Simulation summary

Q: What does r2SCAN+SOC give for orthorhombic LaScO₃ (Pnma, #62)?
A: The calculated direct band gap is 4.486 eV.
Experiment gives it a band gap of 6.0 eV (onset of optical conductivity).

Q: What does r2SCAN give for Pb₄CdTe₃Se₂ (C2/m, #12) (remark: doubtful)?
A: The hole effective mass mh* harmonically averaged over directions is 0.213 m_e.

Task: estimate the PBEsol result for Sr₂CrO₂Cl₂ (I4/mmm, #139) (constrained to the Sr₂CoO₂Cl₂ lattice).
Answer: lowest Γ-point phonon frequency excluding acoustic modes (imaginary reported as negative) 97.79 1/cm

Q: What does HSE12s give for MgLaCu2 (Fm-3m) (+3.6% biaxial strain in the (111) plane)?
A: The lowest Γ-point phonon frequency excluding acoustic modes (imaginary reported as negative) is 54.46 1/cm.

Q: What does r2SCAN+D3(BJ) give for ICl (P2₁/c, #14) (remark: without LO-TO splitting)?
A: The maximum zone-center phonon frequency (no LO-TO splitting) is 327 1/cm.

Q: What does PBEsol give for ordered Mg₀.₅Hg₀.₅S (P4̄m2, #115) (remark: doubtful)?
A: The relative permittivity εr (electronic contribution, averaged over directions) is 6.443, the κl,avg (300 K) is 2.972 W/m-K, the lattice thermal conductivity perpendicular to the c axis at 300 K is 3.523 W/m-K, the κL along the c axis at 300 K is 1.872 W/m-K, the average κL at 300 K (isotopically pure) is 3.010 W/m-K and the static refractive index n(0) averaged over directions is 2.538.

Task: estimate the r2SCAN+D3(BJ) result for TiSn₂S₆ (C2/m, #12).
Answer: formation energy -0.88 eV/atom

Task: estimate the evGW0@r2SCAN result for ordered Na₀.₄K₀.₆Br (C2/m, #12) (constrained to the Na₂Tl₃Br₅ lattice).
Answer: calculated direct band gap 7.162 eV

Q: What does HISS give for Zn₂Ge (Fm3̄m, #225)?
A: The compression modulus is 74 GPa.

Q: What does r2SCAN give for ScTiAg₄ (P4/mmm, #123)?
A: The calculated Eg is 0.00 eV.

Task: estimate the GFN1-xTB (tight binding) result for Pb₄GeTe₅ (I4/mmm, #139).
Answer: lowest Γ-point phonon frequency excluding acoustic modes (imaginary reported as negative) -152.3 1/cm

Q: What does HSE12s+SOC give for Hf₃Si₂ (P4/mbm, #127) (+1% biaxial (001) strain at constant perpendicular cell length)?
A: The density of states within about 0.2 eV of the Fermi energy is 0.526 states/eV per atom.

Q: What does WC give for SnGeSi₂O₈ (Immm, #71)?
A: The formation energy is -2.09 eV/atom.

Task: estimate the TPSSh result for Li₃SbSe₄ (I4̄2m, #121).
Answer: volume 25.2 Å³/atom

Task: estimate the EAM (force field) result for Mg₂ZrCu (I4/mmm, #139).
Answer: compression modulus 82 GPa

Task: estimate the r2SCAN result for TaNi₅ (F4̄3m, #216) (-1.2% [111] uniaxial strain).
Answer: unit-cell edge length a 6.506 angstrom, volumetric mass density 11.44 g/cm3, mean nearest-neighbour (NN) spacing 2.412 angstrom, smallest first-neighbour distance of tantalum 2.687 angstrom, distance from Ta to its farthest first-shell neighbor 2.829 angstrom and mean strain normal to the load axis 0.346 %

Task: estimate the DD-r2SCANH result for CsAu (P6̄m2, #187).
Answer: calculated Eg 3.59 eV
In experiments on CsAu (CsCl type, Pm-3m), the optical gap is 2.6 eV (298 K).

Q: What does r2SCAN give for SrAl₄O₇ (C2/c, #15) (ε_biax = +2% in the (001) plane) (remark: without LO-TO splitting)?
A: The maximum zone-center phonon frequency (no LO-TO splitting) is 936 1/cm.

Q: What does GW (G0W0 from PBE) give for NbAu₂ (P6/mmm, #191)?
A: The density of states within about 0.2 eV of the Fermi energy is 0.295 states/eV per atom and the average Fermi velocity is 6.756 10⁵ m/s.

Task: estimate the PET-OMat-S (machine-learned potential) result for BaSr₂ZrAl₂O₉ (P3̄m1, #164) (ε_biax = +0.5% in the (0001) plane).
Answer: strain energy 0.523 meV atom⁻¹ and avg. in-plane stress (+ = tension) 1.321 GPa

Task: estimate the PBEsol result for LiO (C2/m, #12) (-1.2% [010] uniaxial strain).
Answer: lowest Γ-point phonon frequency excluding acoustic modes (imaginary reported as negative) 217.2 1/cm

Task: estimate the rVV10 result for BaSrGe₄Sb₄ (P2/m, #10).
Answer: formation energy -0.32 eV/atom

Task: estimate the r2SCAN result for Cs₂MgBrClI₂ (Immm, #71) (remark: without LO-TO splitting).
Answer: maximum zone-center phonon frequency (no LO-TO splitting) 203 1/cm

Q: What does optB88-vdW give for Hf₃ZrN₃ (R3m, #160) (remark: doubtful: it includes the strain energy of another functional's geometry)?
A: The formation energy is -1.84 eV/atom.

Q: What does SevenNet-0 (machine-learned potential) give for SrRhGe₂Si (I4mm, #107)?
A: The compression modulus is 90 GPa.

Q: What does LDA give for Sn₂SiC₃ (Imm2, #44)?
A: The formation energy is 0.47 eV/atom.

Q: What does HISS give for α′-Ag₃In (+0.5% [111] uniaxial strain)?
A: The density of states within about 0.2 eV of the Fermi energy is 0.234 states/eV per atom and the average Fermi velocity is 14.91 10⁵ m/s.

Task: estimate the PBEsol result for TaFeIrAl (F-43m).
Answer: formation energy -0.57 eV/atom

Q: What does r2SCAN give for SrRh2As2 (I4/mmm) (+1.2% uniaxial strain along [001])?
A: The unit-cell edge length a is 4.024 angstrom, the c is 12.36 angstrom, the volumetric mass density is 7.353 g/cm3, the mean nearest-neighbour (NN) spacing is 2.621 angstrom, the smallest first-neighbour distance of arsenic is 2.448 angstrom and the distance from As to its farthest first-shell neighbor is 2.448 angstrom.
In the lab, unstrained SrRh2As2 (I4/mmm) shows a = 4.112, c = 11.431 Å (single crystal, single-crystal X-ray diffraction).

Task: estimate the AM05+SOC result for RaCd₂Sb₂ (P3̄m1, #164).
Answer: calculated Eg 0.00 eV

Task: estimate the optPBE-vdW result for Zn₃S₂Se (R3m, #160) (ε_biax = +1.5% in the (0001) plane).
Answer: strain energy 3.664 meV atom⁻¹ and avg. in-plane stress (+ = tension) 1.869 GPa

Task: estimate the PBEsol result for Rb₄AuBr₂Cl (P2/m, #10).
Answer: low-frequency dielectric constant 5.7